Simulation summary

At the PET-OMat-S (machine-learned potential) level, B27 TiSi (+2% strain applied along the [010] axis) shows an energy relative to the unstrained cell of 3.742 meV/atom and a uniaxial stress, positive in tension of 3.893 GPa.

According to PET-MAD-S 1.6 (machine-learned potential), intermetallic TaCoAl10 (R-3) (-2.4% equibiaxial strain in (0001)) has a volume of 14.5 Å³/atom.

According to PET-MAD-S 1.6 (machine-learned potential), Ta2O5 (Pmmn) has a volume of 13.8 Å³/atom. Experiment gives Ta2O5 (Pmmm) a volume of 12.73 Å³/atom (diffraction).

At the DFT (PBE) level, ordered AlP0.75Sb0.25 (R3m) (-2% strain applied along the [0001] axis) shows a lattice constant a of 4.030 Å, a lattice constant c of 38.72 Å, a density of 2.950 g/cm³, a mean distance to the nearest neighbour of 2.396 Å, a shortest distance from Al to its first shell of neighbours of 2.356 Å and a longest distance from Al to its first shell of neighbours of 2.641 Å.

At the DFT (PBEsol) level, Ga2AlPAs2 (C2) (+1.5% equibiaxial strain in (001)) shows a hole mass (harmonic mean over directions) of 0.156 m_e, an energy relative to the unstrained cell of 3.410 meV/atom and a mean in-plane stress, positive in tension of 1.703 GPa.

According to PET-OMat-S (machine-learned potential), K4CuAs2 (potassium copper arsenide) (R-3m) has a formation energy of -0.33 eV/atom.

According to DFT (PBE), an isolated sheet of ordered In0.5Ga0.5S (-2% in-plane biaxial strain) (remark: doubtful) has an electron affinity of 4.13 eV.

At the SevenNet-l3i5 (machine-learned potential) level, Rh3Si2Se2 (R-3m) shows a bulk modulus of 119 GPa.